Simulation summary

| compound | symmetry | case | method | remark | result | experiment |
|---|---|---|---|---|---|---|
| Mg2SiO4 | P-3m1 | - | r²SCAN | - | hole effective mass (harmonic mean over directions) 3.386 m0 | - |
| ordered Na$_{0.5}$Li$_{0.5}$NbO$_3$ | R3, rhombohedral | (11$\bar{2}$0) plane strained biaxially by +1% | PET-OMat-S (machine-learned potential) | - | V/N 12.1 Å³ per atom | - |
| TiGe | F$\bar{4}$3m, cubic | - | DFT-LDA | - | V/N 23.0 Å³ per atom | - |
| Nb$_3$Ta$_3$PtAl | R3, rhombohedral | - | GGA-PBEsol | - | V/N 16.9 Å³ per atom | - |
| Na$_2$LiS$_3$ | Amm2, orthorhombic | - | GGA-PBE | - | calculated lowest direct bandgap 1.576 eV | - |
| Pt | Fm-3m | - | GFN1-xTB (tight binding) | - | V/N 17.3 Å³ per atom | volume = 15.09 Å³/atom (diffraction) |
| B2NP | R3m | - | GFN1-xTB (tight binding) | - | elastic stiffness constant C$_{13}$ 93.99 GPa; elastic stiffness constant C$_{33}$ 579.8 GPa; elastic stiffness constant C$_{44}$ 161.2 GPa | - |
| Mn2CuAl | Pmmm | - | PBE+rVV10L | - | density of states within about 0.2 eV of the Fermi energy 0.793 states/eV per atom; mean magnitude of the group velocity on the Fermi surface 3.190 10⁵ m/s; spin polarization around the Fermi energy -35.27 %; largest on-site spin moment 2.640 Bohr magnetons | - |
| ordered Hf$_{0.75}$Zr$_{0.25}$O$_2$ | Amm2, orthorhombic | - | HSE | - | calculated VBM–CBM gap 6.10 eV | - |
| CuAu-I-type GaAs$_{0.5}$Sb$_{0.5}$ | - | - | r²SCAN | - | elastic stiffness constant C$_{33}$ 100.8 GPa; elastic stiffness constant C$_{44}$ 49.46 GPa; Poisson's ratio (Hill) 0.237; empirical Vickers hardness estimate 6.010 GPa; longitudinal sound velocity v$_l$ (polycrystalline) 4.617 km/s; aggregate shear-wave velocity V$_S$ 2.710 km/s | - |
| KScSiO$_4$ | P6$_3$, hexagonal | at the lattice parameters of KAlSiO$_4$ | SCAN | - | hole effective mass (harmonic mean over directions) 2.945 m0 | - |
| MoFe | Cmme | -1% uniaxial strain along [100] | GGA-PBEsol | - | unit-cell parameter a 3.072 Å; b 4.184 Å; length of lattice vector c 8.240 Å; mass density 9.520 g cm⁻³; mean nearest-neighbour distance 2.484 Å; d$_{min}$(Mo–first shell) 2.563 Å | unstrained MoFe (P42/mnm): density = 9 g/cm³ |
| Ba2SrSn3O9 | P4/mmm | +1.5% biaxial strain in the (001) plane | GGA-PBEsol | - | strain energy 5.649 meV atom⁻¹; average in-plane stress (tensile positive) 4.523 GPa | - |
| LiAuS$_2$ | Pnnm, orthorhombic | - | DFT-LDA | - | frequency of the lowest Γ-point optical mode (negative values denote imaginary frequencies) 12.46 cm⁻¹ | - |
| PbZrO3 | P4mm | on the lattice of PbTiO3 | GGA-PBEsol | - | static dielectric constant κ 106.5 | unstrained PbZrO3 (Pbam): static permittivity = 200 |
| ZrGeSiN₄ | Cm, no. 8 | - | r²SCAN | doubtful | hole effective mass (harmonic mean over directions) 0.614 m0 | - |
| ordered Hf$_{0.5}$Zr$_{0.5}$Se$_2$ | P$\bar{3}$m1, trigonal | - | MACE-MPA-0 (machine-learned potential) | doubtful: it includes the strain energy of another functional's geometry | formation energy per atom -1.32 eV atom⁻¹ | - |
| Cu$_5$Al$_3$ | P$\bar{6}$m2, hexagonal | - | GGA-PBE | - | formation energy per atom -0.14 eV atom⁻¹ | - |
| ordered Cd$_{0.625}$Zn$_{0.375}$Se | Cm, monoclinic | - | MACE-MPA-0+D3(BJ) (machine-learned potential) | - | formation energy per atom -0.61 eV atom⁻¹ | - |
| ordered W$_{0.5}$Mo$_{0.5}$Se$_{0.5}$S$_{0.5}$Te | P3m1, trigonal | (0001) plane strained biaxially by +4.5% | rev-vdW-DF2 | - | V/N 23.5 Å³ per atom | - |
| Sc2GaN3 | Immm | - | GGA-PBEsol | - | formation energy per atom -1.42 eV atom⁻¹ | - |
| ordered HfSe$_{0.5}$Te$_{1.5}$ | P3m1, trigonal | - | rVV10 | - | density of states within about 0.2 eV of the Fermi energy 0.224 states/eV per atom; G$_H$ 15.32 GPa; polycrystalline Young's modulus (Hill) 39.86 GPa; elastic stiffness constant C$_{11}$ 88.78 GPa; elastic stiffness constant C$_{12}$ 32.15 GPa; elastic stiffness constant C$_{13}$ 12.63 GPa | - |
| hafnium disilicide (HfSi$_2$) | P6/mmm, hexagonal | - | r²SCAN | doubtful: it includes the strain energy of another functional's geometry | relative total energy (Cmcm phase taken as zero) 427.1 meV atom⁻¹ | - |
| Nb$_2$RuCo$_3$ | P6$_3$/mmc, hexagonal | - | PET-OMat-S (machine-learned potential) | without LO-TO splitting | highest Γ-point phonon frequency 343 cm⁻¹ | - |